Computed values

monoclinic BaSr5Se3Te3 in Cm, #8 by DFT-HSE06 (remark: doubtful: it includes the strain energy of another functional's geometry) -> mixing energy relative to Ba2SeTe and Sr2SeTe in the R-3m structure 6.986 meV/atom
wurtzite BeO in P63mc, -2.25% uniaxial strain along [0001], other dimensions held by WC -> elastic strain energy 5.582 meV/atom, uniaxial stress σ (positive in tension) -11.01 GPa
trigonal MgCd5S2Te4 in P3m1, #156, at 6 GPa by DFT-PBEsol -> computed bandgap 0.18 eV
monoclinic LiCuGa2Se2S2 in C2, #5, (010) in-plane biaxial strain of -1.2% by DFT-r2SCAN (remark: without LO-TO splitting) -> highest phonon wavenumber at q = 0 (without LO–TO splitting) 412 cm⁻¹
rhombohedral BaScSe2 in R-3m, #166 by DFT-PBEsol (remark: doubtful) -> ρλ product along [001] 19.95 10⁻¹⁶ Ω m²
rhombohedral V2IrC in R-3m, #166 by DFT-PBEsol -> θD^el 534.5 K
cubic Cd6HfO8 in Fm-3m, #225 by r²SCAN+D3(BJ) -> me* 0.21 m0
MoSi2-type Zr2Pd in I4/mmm, +4.5% shear strain between [110] and [001] by PET-MAD-S 1.6 (machine-learned potential) -> lowest ω_opt(Γ) (< 0 if imaginary) 103.4 cm⁻¹
Ag2CdSnS4 in Pm, +4.5% uniaxial strain along [100] by GAM (remark: doubtful: differences from other cells or methods may come from unequal k-meshes, smearings or other settings) -> lowest ω_opt(Γ) (< 0 if imaginary) 30.43 cm⁻¹
Y3InN in Pm-3m by DFT-PBEsol -> V/N 21.6 Å3/atom
tetragonal Ti3Co2Cu in P4/mmm, #123, (001) in-plane biaxial strain of +3% by DFT-r2SCAN (remark: doubtful) -> near-Fermi-level density of states (DOS, window half-width ≈ 0.2 eV) 0.646 states/eV per atom, spin polarization near the Fermi level 31.35 %, maximum local spin moment 1.538 μ_B, elastic strain energy 15.26 meV/atom, mean in-plane normal stress in the tension-positive convention 5.929 GPa
tetragonal Hg3SeTe2 in I-4m2, #119 by DFT-r2SCAN -> lattice parameter a 4.578 angstrom, cell length c 19.17 angstrom, crystallographic density Dx 7.737 g/cm3, average nearest-neighbor distance ⟨dNN⟩ 2.773 angstrom, d_min(Te–first shell) 2.828 angstrom, largest Te–ligand distance in the first coordination shell 2.834 angstrom
lonsdaleite Si, (11-20) in-plane biaxial strain of -1% by SCAN -> V/N 19.8 Å3/atom [measured: unstrained Si (Fd-3m): volume = 20.02 Å³/atom (diffraction)]
V2Ag3Au5 in Amm2 by DFT-PBEsol (remark: doubtful: the cells may be in different spin or electronic states, so their differences needn't come from the stated change) -> near-Fermi-level density of states (DOS, window half-width ≈ 0.4 eV) 0.672 states/eV per atom, Γ-point frequency of the computational cell's topmost phonon branch 239.0 cm⁻¹
monoclinic CuAl3 in C2/c, #15 by HISS -> computed bandgap 0.00 eV
Er2BiTe in R-3m, at 1.5 GPa by DFT-r2SCAN (remark: doubtful: the run may have ended in a false, metastable or unconverged electronic or spin state) -> net magnetic moment μ 1.27 μB per atom